Simulation summary

We ran DFT-LDA on wurtzite zinc(II) sulfide and found that its electron effective mass is 0.17 m_e. As measured, ZnS (P63mc) has an electron mass of 0.28 m_e (experimental value quoted from Madelung's 1992 compilation).
When zinc-blende beryllium sulphide (space group F-43m) is calculated with PBEsol+D3+SOC, the computed smallest direct gap is 5.498 eV.
When zinc-blende aluminium phosphide (space group F-43m) (+1% uniaxial deformation along [001]) is calculated with DFT (PBE), the electron effective mass is 0.33 m_e.
When hcp thallium metal is calculated with DFT (PBEsol), the volume is 28.7 Å³/atom. Experimentally, it has a volume of 28.57 Å³/atom (297 K, diffraction).
We ran EAM (force field) on TaMo2 (space group P-3m1) (remark: without LO-TO splitting) and found that its highest zone-center phonon is 234 cm-1.
We ran DFT (PBE) on HfZrCSi (space group P4/mmm) and found that its density of states within about 0.2 eV of the Fermi level is 0.186 states/eV per atom and its mean Fermi velocity is 4.306 10⁵ m/s.
When AgCuIn2 (space group P-3m1) is calculated with DFT (PBEsol), the elastic constant C13 is 65.13 GPa, the elastic constant C33 is 117.2 GPa, the elastic constant C44 is 33.88 GPa, the Drude plasma energy (mean over directions) is 8.381 eV, the Drude plasma energy (in the basal plane) is 8.738 eV and the Drude plasma energy (along c) is 7.616 eV.
When zinc(II) oxide (-2.4% equibiaxial strain in (0001), other strain components zero) is calculated with PET-MAD-S 1.6 (machine-learned potential), the energy relative to the unstrained cell is 14.78 meV/atom and the mean in-plane stress, positive in tension is -8.718 GPa.
We ran MACE-MPA-0 (machine-learned potential) on TiWN (space group P3m1) and found that its volume is 12.0 Å³/atom.
We ran rigid-ion Morse (force field) on rutile stannic oxide (under biaxial strain of -3% in the (001) plane) and found that its energy relative to the unstrained cell is 28.93 meV/atom and its mean in-plane stress, positive in tension is -13.43 GPa.
We ran HSEsol on SnSi (space group F-43m) and found that its computed band gap is 1.05 eV.
We ran DFT (PBEsol) on MoRu2Al (space group Fm-3m) and found that its mean Fermi velocity is 2.312 10⁵ m/s, its shear modulus (Hill average) is 96.37 GPa, its Young's modulus (Hill average) is 258.0 GPa, its elastic constant C11 is 359.1 GPa, its elastic constant C12 is 219.5 GPa and its elastic constant C44 is 119.6 GPa.